We ran LDA on nickel (Fm-3m) and found that its cell volume per atom is 10.0 Å³/atom. As measured, it has a volume of 10.94 Å³/atom (diffraction).
When HfZr₂TiO₈ (P2) (P2 order with 75% unlike pairs) is calculated with r2SCAN, the cell volume per atom is 13.5 Å³/atom.
We ran PET-MAD-S 1.6 (machine-learned potential) on TiW (Cmmm) (+3.6% uniaxial strain along [001]) and found that its cell volume per atom is 16.3 Å³/atom.
When CoZrP₂ (P4/nmm) is calculated with PBEsol, the cell volume per atom is 13.9 Å³/atom.
When hcp Co (P63/mmc) is calculated with PBE, the cell volume per atom is 10.8 Å³/atom. In experiments on Co (P63/mmc), the volume is 11.08 Å³/atom (diffraction).
When In₄Ga₃P₂As₅ (R3m) is calculated with PBE, the cell volume per atom is 26.2 Å³/atom.
We ran PBEsol on Cd₆As₃P (R-3m) and found that its cell volume per atom is 24.9 Å³/atom.
We ran PET-OMAD-S (machine-learned potential) on BaSrHf₂O₆ (Fm-3m) (+3% biaxial strain in the (001) plane) and found that its cell volume per atom is 14.7 Å³/atom.
When Ni3Cd4 (C2/m) is calculated with PET-OMat-S (machine-learned potential), the cell volume per atom is 17.7 Å³/atom.
We ran PBE on Ga3AlN4 (P3m1) (-2.25% uniaxial strain along [0001]) and found that its cell volume per atom is 11.3 Å³/atom.
We ran MACE-MPA-0 (machine-learned potential) on Cd₃MgS₂Se₂ (P3m1) and found that its cell volume per atom is 27.5 Å³/atom.
When ScPb₂NbO₆ (Pmm2) is calculated with r2SCAN, the cell volume per atom is 13.9 Å³/atom.
When Pb₂SeTe (R3m) is calculated with PBEsol, the cell volume per atom is 39.8 Å³/atom.
When GaAlP2 (R3m) (+1.2% biaxial strain in the (0001) plane) is calculated with GFN1-xTB (tight binding), the cell volume per atom is 22.3 Å³/atom.
We ran LDA on TiFe3O6 (R3) and found that its cell volume per atom is 9.5 Å³/atom.
We ran GFN1-xTB (tight binding) on WSeS (P-6m2) (+2.4% biaxial strain in the (0001) plane) and found that its cell volume per atom is 18.6 Å³/atom.
When KNaTa₂S₆ (P4/mmm) is calculated with PET-OMat-S (machine-learned potential), the cell volume per atom is 22.8 Å³/atom.
When Sc₂MgO₄ (R3m) (at 10 GPa) is calculated with PBEsol, the cell volume per atom is 11.4 Å³/atom.
When zirconium silicate (P-4m2) is calculated with PBEsol, the cell volume per atom is 10.0 Å³/atom. In the lab, ZrSiO4 (I41/amd) shows a volume of 10.93 Å³/atom (diffraction).
When LaCeBr₆ (P-6) (+2% uniaxial strain along [11-20]) is calculated with PBE, the cell volume per atom is 32.4 Å³/atom.
We ran PET-OMAD-S (machine-learned potential) on Ge₃Si₃N₈ (P-6) (+2.4% biaxial strain in the (0001) plane) and found that its cell volume per atom is 11.8 Å³/atom.
When Li₃Zn (Fm-3m) is calculated with PBE+D4, the cell volume per atom is 16.3 Å³/atom.
We ran PBEsol on NiPd (P-6m2) and found that its cell volume per atom is 12.8 Å³/atom.
When GeSi₂N₄ (Pm) (+1% uniaxial strain along [100]) is calculated with PBE, the cell volume per atom is 11.3 Å³/atom.